| formula | space group | case | method | remark | result | expt. |
|---|---|---|---|---|---|---|
| PtPdAgIn intermetallic | Pmmm, orthorhombic | - | PET-OMAD-S (machine-learned potential) | - | Voigt–Reuss–Hill shear modulus 53.84 GPa; Young's modulus (Voigt–Reuss–Hill average) 144.9 GPa; Hill-averaged Poisson ratio 0.346; polycrystalline longitudinal elastic wave velocity vl 4.131 km/s; polycrystalline shear wave velocity 2.003 km/s; Debye temperature from elastic constants 264.8 K | - |
| Ca2GeTe2F2 | P-4m2 | - | PBEsol+SOC | - | CBM effective mass 1.67 m0 | - |
| rammelsbergite (As2Ni) | Pnnm, orthorhombic | - | DFT-PBEsol | - | bulk modulus B0 130 GPa | - |
| AlAsHNa | P63mc, hexagonal | uniaxially strained by +2% along [11-20] | PET-OMAD-S (machine-learned potential) | - | atomic volume 18.7 Å³/atom | - |
| strontium mercury germanide SrHg2Ge2 | I4/mmm, tetragonal | - | DFT-HSE06 | - | calculated Eg 0.00 eV | - |
| SnHf2SiO8 | C2/m | on the lattice of SnGe2SiO8 | DFT-PBEsol | - | calculated smallest valence-to-conduction band gap at the same k-point 2.802 eV | - |
| Ag2Br2KLi2N | R-3m, rhombohedral | - | DFT-HSE06 | doubtful: it includes the strain energy of another functional's geometry | heat of formation -0.52 eV atom⁻¹ | - |
| B20 MnSi | - | +2.25% isotropic strain within the (001) plane | DFT (LDA) | - | net magnetic moment μ 0.87 Bohr magnetons per atom | unstrained MnSi (B20, P213): saturation moment per atom 0.2 μB (spontaneous moment per Mn; helimagnetic in zero field) |
| CsRbLiAlH6 | P3m1 | - | DFT-r2SCAN | - | CBM effective mass 0.45 m0 | - |
| Ti3Nb3Au2 intermetallic | R32, rhombohedral | - | DFT-PBEsol | - | DOS near EF (about ±0.2 eV) 0.659 states/eV per atom; Voigt–Reuss–Hill shear modulus 85.60 GPa; Young's modulus (Voigt–Reuss–Hill average) 221.7 GPa; elastic modulus C11 291.2 GPa; elastic modulus C12 117.9 GPa; elastic modulus C13 133.6 GPa | - |
| AuBO2 | I-42d | - | DFT-r2SCAN | - | DOS near EF (about ±0.2 eV) 0.348 states/eV per atom | - |
| potassium sodium lanthanum iodide KNa2LaI6 | R3, rhombohedral | +1.5% isotropic strain within the (0001) plane | r2SCAN+D3(BJ) | - | ε(0) 6.4 | - |
| AlAsInP | Pmm2, orthorhombic | uniaxially strained by -0.75% along [001] | DFT-HSE06 | - | d_max from As to its first coordination shell 2.605 angstrom; average transverse strain 0.254 % | - |
| FH2K3 | Immm, orthorhombic | - | SG4 | - | harmonic average of the effective mass of holes over crystal directions 1.681 m0; Voigt–Reuss–Hill shear modulus 12.52 GPa; Young's modulus (Voigt–Reuss–Hill average) 30.53 GPa; Hill-averaged Poisson ratio 0.220; polycrystalline longitudinal elastic wave velocity vl 4.379 km/s | - |
| LaYInGa intermetallic | P4mm, tetragonal | - | DFT-HSE06 | doubtful: it includes the strain energy of another functional's geometry | heat of formation -0.64 eV atom⁻¹ | - |
| WC-type NNb | - | - | mBEEF | - | DOS near EF (about ±0.2 eV) 0.100 states/eV per atom | - |
| Al3InP2Sb2 | Cm, monoclinic | [010]–[001] shear strain: +1.5% | DFT-HSE06 | - | calculated Eg 1.31 eV | - |
| L21 AlCo2Mn | - | - | DFT-HSE06 | - | DOS near EF (about ±0.2 eV) 0.426 states/eV per atom; spin polarization near the Fermi level -38.99 %; maximum spin magnetic moment on a single atom 3.956 μB | - |
| CaRuSi2 | P4/mmm | - | DFT-PBEsol | - | elastic modulus C13 91.04 GPa; elastic modulus C33 188.8 GPa; elastic modulus C44 69.16 GPa; direction-averaged Drude plasma frequency 3.856 eV; ωp (basal plane) 3.833 eV; free-carrier plasma energy in the c direction 3.901 eV | - |
| calcium aluminum nitride Ca3AlN3 | P4/mmm, tetragonal | uniaxially strained by -1% along [001] | PET-OMAD-S (machine-learned potential) | without LO-TO splitting | highest Γ-point phonon frequency 974 cm⁻¹ | - |
| NbMo2Si6 | C222 | -1% biaxial strain in the (001) plane | DFT-PBEsol | - | DOS near EF (about ±0.2 eV) 0.288 states/eV per atom; elastic strain energy 3.887 meV atom⁻¹; average in-plane stress (tensile positive) -4.664 GPa | - |
| chalcopyrite As2CdSn | - | -0.5% isotropic strain within the (100) plane | r2SCAN+rVV10 | - | elastic strain energy 0.316 meV atom⁻¹; average in-plane stress (tensile positive) -0.360 GPa | - |
| Ca2Ag intermetallic | I4/mmm, tetragonal | - | PET-OMAD-S (machine-learned potential) | - | Voigt–Reuss–Hill shear modulus 13.78 GPa; Young's modulus (Voigt–Reuss–Hill average) 35.50 GPa; elastic modulus C11 47.81 GPa; elastic modulus C12 16.93 GPa; elastic modulus C13 20.13 GPa; elastic modulus C33 41.41 GPa | - |
| BeS5Se3Zn7 | P3m1, trigonal | - | DFT-HSE06 | - | calculated Eg 2.82 eV | - |
| Al5NP4 | Imm2, orthorhombic | - | B3LYP | - | calculated smallest valence-to-conduction band gap at the same k-point 1.924 eV | - |
| FeSi-type OsSi | P213 | - | PET-MAD-S 1.6 (machine-learned potential) | - | atomic volume 13.4 Å³/atom | volume 13.22 Å³/atom (diffraction) |
| ruthenium aluminum phosphide Ru2AlP | P4/mmm, tetragonal | - | DFT-PBEsol | - | ρ0λ averaged over transport directions 15.49 10⁻¹⁶ Ω m²; in-plane ρλ product 13.17 10⁻¹⁶ Ω m²; ρ0λ along c 23.90 10⁻¹⁶ Ω m²; Hill-averaged Poisson ratio 0.298; polycrystalline longitudinal elastic wave velocity vl 6.871 km/s; polycrystalline shear wave velocity 3.685 km/s | - |
| MnMgC2O6 | R-3 | - | DFT-HSE06 | - | net magnetic moment μ 0.50 Bohr magnetons per atom | - |
| DyCu4In intermetallic | F-43m, cubic | - | DFT-r2SCAN | - | DOS near EF (about ±0.2 eV) 1.397 states/eV per atom; spin polarization near the Fermi level -90.74 % | - |
| calcium tin sulfide Ca3SnS4 | P4/mmm, tetragonal | - | mBJ | - | harmonic average of the effective mass of holes over crystal directions 0.137 m0 | - |
| indium gallium aluminum phosphide InGa5AlP7 | R3m, rhombohedral | - | DFT-HSE06 | - | calculated Eg 2.00 eV | - |
| LaSc4 | I4/mmm | - | DFT-PBEsol | - | min. optical phonon freq. at Γ (imag. as negative) 59.28 cm⁻¹ | - |